G0W0@r²SCAN predicts that PbZnF₆ in No. 148 has a computed band gap by G0W0 of 5.16 eV. G0W0@r²SCAN gives HgInGaS₄ in No. 82 a computed band gap by G0W0 of 2.66 eV. In experiments on HgInGaS4 (hexagonal), the band gap is 2.41 eV. G0W0@r²SCAN gives GaTi4VO12 in Cmm2 a computed band gap by G0W0 of 2.34 eV. G0W0@r²SCAN predicts that quartz-type gallium arsenate has a computed band gap by G0W0 of 6.63 eV. G0W0@r²SCAN predicts that BaNb2O6 in Pbam has a computed band gap by G0W0 of 4.36 eV. Measurements on BaNb2O6 (C2221) find a band gap of 3.77 eV (powder, diffuse reflectance). G0W0@r²SCAN predicts that PbCd₂TiO₆ in No. 146 has a computed band gap by G0W0 of 2.48 eV. G0W0@r²SCAN gives PbTi3O8 in P-421m a computed band gap by G0W0 of 2.69 eV. G0W0@r²SCAN predicts that SnGe2S6 in Ccce has a computed band gap by G0W0 of 2.36 eV. G0W0@r²SCAN gives SnP₂S₆ in No. 146 a computed band gap by G0W0 of 2.25 eV. Experiment gives it a band gap of 2.3 eV (layered rhombohedral R3, single crystal, UV-Vis-NIR transmission). G0W0@r²SCAN predicts that TlBi(AsO₄)₂ in No. 82 has a computed band gap by G0W0 of 2.97 eV. G0W0@r²SCAN gives PbBi₂O₆ in No. 162 a computed band gap by G0W0 of 1.52 eV. When it is measured, the optical gap is 1.92 eV (PbSb2O6 type, diffuse reflectance). G0W0@r²SCAN gives InSnF₃ in No. 129 (against: Si) a computed band gap by G0W0 of 5.12 eV. G0W0@r²SCAN predicts that 2H-lead iodide has a computed band gap by G0W0 of 3.49 eV. Experimentally, PbI2 (P-3m1) has a band gap of 2.3 eV. G0W0@r²SCAN gives GaAlSeS2 in R-3m a computed band gap by G0W0 of 2.98 eV. G0W0@r²SCAN predicts that HgZn2F6 in P-31m (against: GaN) has a computed band gap by G0W0 of 5.48 eV. G0W0@r²SCAN gives PdS6Br2 in P21/c a computed band gap by G0W0 of 3.08 eV. G0W0@r²SCAN predicts that ZnCl2 in I-42d has a computed band gap by G0W0 of 6.81 eV. G0W0@r²SCAN predicts that paraelectric lead bismuth niobate has a computed band gap by G0W0 of 2.56 eV. As measured, PbBi2Nb2O9 (Cmc21) has an optical gap of 2.88 eV. G0W0@r²SCAN predicts that LiGaSnO4 in P4122 has a computed band gap by G0W0 of 4.89 eV. G0W0@r²SCAN predicts that SnTeO₅ in No. 14 has a computed band gap by G0W0 of 2.76 eV. G0W0@r²SCAN gives Sr₅ZrTi₄O₁₅ in No. 166 a computed band gap by G0W0 of 3.89 eV. Experimentally, SrTi0.8Zr0.2O3 (alloy, Pm-3m) has a band gap of 3.19 eV (nanostructure, UV-visible absorption onset). G0W0@r²SCAN predicts that Mg₃Ga₂S₆ in No. 146 has a computed band gap by G0W0 of 4.00 eV. G0W0@r²SCAN predicts that silicon carbide in No. 58 has a computed band gap by G0W0 of 3.61 eV. In experiments on SiC (α, P63mc), the band gap is 2.9 eV (indirect, approximate). G0W0@r²SCAN predicts that vanadyl phosphate in No. 85 has a computed band gap by G0W0 of 4.00 eV. G0W0@r²SCAN gives In₂AlTeI₃ in No. 4 a computed band gap by G0W0 of 2.34 eV. G0W0@r²SCAN gives CdAs2O6 in P-31m a computed band gap by G0W0 of 4.92 eV. G0W0@r²SCAN predicts that Al₃BC₃ in No. 194 has a computed band gap by G0W0 of 3.08 eV. G0W0@r²SCAN gives Pb(AsF₆)F₃ in No. 15 a computed band gap by G0W0 of 4.01 eV. G0W0@r²SCAN predicts that zinc aluminum selenide in No. 82 has a computed band gap by G0W0 of 3.97 eV. Measurements on it find a band gap of 3.52 eV (13 K, optical energy gap). G0W0@r²SCAN predicts that ZnBeO₂ in No. 33 has a computed band gap by G0W0 of 5.73 eV. G0W0@r²SCAN predicts that Ge2SeS in Pmc21 has a computed band gap by G0W0 of 1.73 eV. In the lab, Ge2SeS (alloy, Pnma) shows a band gap of 1.38 eV (polarised absorption and photoreflectance). G0W0@r²SCAN predicts that Ga2SeS in P-3m1 has a computed band gap by G0W0 of 2.60 eV.